Calculated properties

* GaInO<sub>6</sub>Sc<sub>2</sub> (R3, no. 146): PBEsol bulk modulus 185 GPa
* zinc-blende SiSn: WC bulk modulus 62 GPa
* Co<sub>3</sub>Ge<sub>3</sub>PtSi (Pm, no. 6): MACE-MPA-0 (machine-learned potential) bulk modulus 160 GPa
* Pb5Sn2S5Se2 (R3m): PET-OMAD-S (machine-learned potential) bulk modulus 53 GPa
* NNb (I4<sub>1</sub>md, no. 109): PBE bulk modulus 313 GPa [lab value: NNb (hexagonal epsilon, P63/mmc): bulk modulus = 373 GPa (ceramic, 300 K, ultrasonic measurements)]
* B1 MgO: PET-OMAD-S (machine-learned potential) bulk modulus 163 GPa [lab value: bulk modulus = 163 GPa (periclase)]
* S<sub>2</sub>SeSn<sub>3</sub> (P-3m1, no. 164): LDA bulk modulus 63 GPa
* Li<sub>2</sub>O<sub>6</sub>SbTa (R-3, no. 148): MACE-MPA-0 (machine-learned potential) bulk modulus 136 GPa
* La<sub>2</sub>Sn (P6<sub>3</sub>/mmc, no. 194): PBE bulk modulus 47 GPa
* BaCs<sub>2</sub>I<sub>6</sub>Sn (P4/m, no. 83): PET-OMat-S (machine-learned potential) bulk modulus 13 GPa
* CsI<sub>2</sub>Tl (P4/mmm, no. 123): MACE-MPA-0 (machine-learned potential) bulk modulus 12 GPa
* monoclinic SnHfZr2Te8 (P2/m): MACE-MPA-0 (machine-learned potential) bulk modulus 10 GPa
* As<sub>3</sub>In<sub>4</sub>Sb (P-43m, no. 215): PBE bulk modulus 45 GPa
* ZrWSi (P3m1): PBE bulk modulus 148 GPa
* AsIn<sub>2</sub>N (P-4m2, no. 115): r2SCAN bulk modulus 86 GPa
* GeO<sub>4</sub>Sn (P-42<sub>1</sub>m, no. 113): SevenNet-l3i5 (machine-learned potential) bulk modulus 184 GPa
* PdNi3Si4 (R3): MACE-MPA-0 (machine-learned potential) bulk modulus 176 GPa
* In<sub>2</sub>PSb (P-4m2, no. 115): WC bulk modulus 52 GPa
* face-centered cubic Pt: r2SCAN bulk modulus 275 GPa [lab value: bulk modulus = 278.3 GPa (fcc)]
* Fe (Fm-3m, no. 225): PW91 (remark: doubtful) bulk modulus 296 GPa [lab value: Fe (α, Im-3m): bulk modulus = 172 GPa (293 K)]
* AlAs<sub>2</sub>Ga (P3m1, no. 156): LDA bulk modulus 74 GPa
* SiC (Imm2): PBE bulk modulus 183 GPa [lab value: SiC (β, F-43m): bulk modulus = 220 GPa]
* CdS<sub>2</sub>Zn (R3m, no. 160): Stillinger-Weber (force field) bulk modulus 79 GPa
* ScAlO3 (R3c): LDA bulk modulus 196 GPa [lab value: ScAlO3 (Pnma): bulk modulus = 218 GPa (isothermal equation of state from diffraction to 5.2 GPa)]